Calculated properties

## GaLiTe<sub>2</sub> (space group P-4m2, No. 115)
PET-MAD-S 1.6+D3(BJ) (machine-learned potential) results
remark: without LO-TO splitting
highest Γ-point phonon frequency: 366 cm⁻¹
expt.: GaLiTe2 (I-42d): highest zone-centre phonon 340 cm⁻¹ (Raman and infrared spectra)

## Pt<sub>2</sub>FeNb (space group P4/mmm, No. 123), on the lattice of NbZnPt2
PET-OMat-S (machine-learned potential) results
remark: without LO-TO splitting
highest Γ-point phonon frequency: 168 cm⁻¹